crystal	space group	case	experiment	functional	remark	theoretical band gap [eV]
TiMoS₂Se₂	#156	+3% [11-20] uniaxial strain	-	MGGAC	-	0.00
C₁₀H₆Ga₂F₄N₄	#12	ε = +3% along [001], all other strain components zero	-	HISS	-	5.43
Cd₂Sn₂AsSb₃	#5	-2.25% (100) biaxial strain, out-of-plane dimension fixed	-	DFT-r2SCAN	doubtful: the gap is so narrow that the bands may be crossed or inverted	0.05
MgCd₃Zn₂Se₆	#8	biaxially strained by -0.5% in the (001) plane	-	AK13	-	2.45
Ti₂GaC	#160	-2% [1-100] uniaxial strain	-	DFT-HSE06	-	0.00
MgZnSe₂	#160	biaxially strained by +0.8% in the (10-10) plane	-	GW (G₀W₀@PBEsol)	-	2.62
CoSnCl₆	#148	-	-	DFT-HSE06	-	3.36
Ba₆Bi₃N₂	#139	-2% [110] uniaxial strain	-	DFT-HSE06	doubtful: it relaxed to a cell whose proportions differ from the given one's by over 8%	0.00
NiAg4Al5	P3m1	-1% biaxial strain in the (0001) plane	-	DFT-r2SCAN	-	0.00
RbGeCl₃	#63	-	RbGeCl3 (P21/m): optical gap 3.9 eV (powder, UV-visible absorption edge)	DFT-HSE06	-	3.29
CdSc₂CSn	#123	-	-	DFT-PBEsol	-	0.00
CuCo₅	#65	biaxially strained by +0.75% in the (100) plane	-	PBEsol+DMFT	-	0.00
Ni₈Cd	#139	-	-	HISS	doubtful: the cell isn't fully relaxed	0.00
Hf2Pt2GaBi	P-4m2	-	-	CAM-B3LYP	-	3.24
GdO2	Fm-3m	-	-	DFT-HSE06	-	0.00
InBiSe₂	#160	+1.5% [1-100] uniaxial strain	-	DFT-HSE06	-	0.60